Calculated properties

cubic cobalt(II,III) oxide
functional: r²SCANh
electronic band gap (r2SCANh hybrid meta-GGA): 2.64 eV
E$_g$,dir − E$_g$ (r2SCANh): 0.06 eV

olivine lithium iron phosphate
functional: r²SCANh
electronic band gap (r2SCANh hybrid meta-GGA): 3.02 eV
E$_g$,dir − E$_g$ (r2SCANh): 0.04 eV

scacchite (manganese(II) chloride) (R$\bar{3}$m)
functional: r²SCANh
electronic band gap (r2SCANh hybrid meta-GGA): 4.24 eV
E$_g$,dir − E$_g$ (r2SCANh): 0.89 eV

MnTiBr$_5$ (C2/m)
functional: r²SCANh
electronic band gap (r2SCANh hybrid meta-GGA): 2.14 eV
E$_g$,dir − E$_g$ (r2SCANh): 0.06 eV

manganochromite (manganese chromite)
functional: r²SCANh
electronic band gap (r2SCANh hybrid meta-GGA): 3.43 eV
E$_g$,dir − E$_g$ (r2SCANh): 0.00 eV
experiment: band gap = 2.5 eV (single crystal, 10 K, optical conductivity onset from reflectivity)